Calculations on defect chalcopyrite HgGa$_2$Te$_4$ with PET-OMAD-S (machine-learned potential) (remark: without LO-TO splitting) yield a maximum zone-center phonon frequency (no LO-TO splitting) of 216 cm⁻¹.

When unstrained CaS (Fm-3m) is measured, the volume is 23.03 Å³/atom (diffraction). With DFT-PBEsol, we obtain for NaCl-type CaS (ε_[001] = +1.2%, uniaxial) an average volume per atom of 22.5 A^3/atom.

In experiments on SrF2 (Fm-3m), the highest zone-centre phonon is 383 cm⁻¹ (fluorite, 300 K). Calculations on fluorite-type SrF$_2$ with DFT (LDA) (remark: without LO-TO splitting) yield a maximum zone-center phonon frequency (no LO-TO splitting) of 301 cm⁻¹.

When unstrained InP (F-43m) is measured, the density is 4.81 g/cm³. Calculations on zinc-blende InP (space group F-43m) (+1.2% uniaxial strain along [110]) with DFT-PBEsol yield a calculated density of 4.755 g/cm^3, a ⟨d$_{NN}$⟩ of 2.544 Å, a minimum distance from P to its nearest neighbors of 2.544 Å, a longest P–X distance (X = first-shell neighbor) of 2.551 Å and a mean strain normal to the load axis of -0.341 %.

Calculations on Al1 I1 (space group P6$_3$/mmc, hexagonal) with DFT-PBEsol yield a calculated density of 4.010 g/cm^3, a ⟨d$_{NN}$⟩ of 3.212 Å, a lattice parameter a of 4.142 Å, a lattice parameter c of 8.576 Å and an avg. NN distance at the Al site (6 neighbors) of 3.212 Å.

When Mo (Im-3m) at ambient pressure is measured, the volume is 15.57 Å³/atom (diffraction). Calculations on Mo (under 5 GPa pressure) with DFT-PBEsol yield an average volume per atom of 15.1 A^3/atom.

Calculations on A15 Nb3Os (space group Pm-3n) with DFT (r2SCAN) yield an E$_f$ of -0.31 eV atom⁻¹.

Calculations on Nb1 Ni1 Ru1 Si2 (space group I-4m2, tetragonal) with DFT-PBEsol yield an elastic constant C$_{33}$ of 367.1 GPa, an elastic constant C$_{44}$ of 71.82 GPa, a Poisson's ratio from the Hill-averaged bulk and shear moduli of 0.324, a longitudinal wave velocity of the polycrystalline aggregate of 6.654 km/s, a speed of sound (shear waves, polycrystal) of 3.396 km/s and a Debye temperature Θ$_D$ from the average sound velocity of 474.0 K.

Calculations on ScAlN2 (space group P-4m2) (-0.8% biaxial strain in the (001) plane) with DFT-PBEsol yield a lattice parameter a of 3.225 Å, a lattice parameter c of 4.689 Å, a calculated density of 3.403 g/cm^3, a ⟨d$_{NN}$⟩ of 1.962 Å, a minimum distance from Sc to its nearest neighbors of 2.064 Å and a longest Sc–X distance (X = first-shell neighbor) of 2.064 Å.

With GFN1-xTB (tight binding), we obtain for Ag4 Br3 Cl1 (space group Pm-3m, cubic) a calculated band-gap energy of 1.65 eV.

In the lab, ZnS (sphalerite, F-43m) at ambient pressure shows a band gap of 3.6 eV. Calculations on zinc-blende ZnS (space group F-43m) (at 1.5 GPa) with GW (G₀W₀@PBE) yield a calculated smallest valence-to-conduction band gap at the same k-point of 3.453 eV.

Calculations on B1 N1 (space group F-43m, cubic) (+1% (111) biaxial strain) with PW91 yield an orientationally averaged effective hole mass (harmonic average) of 0.527 m_e, an E$_{strain}$ of 3.572 meV/atom and a mean in-plane stress σ$_∥$ (positive = tensile) of 9.859 GPa.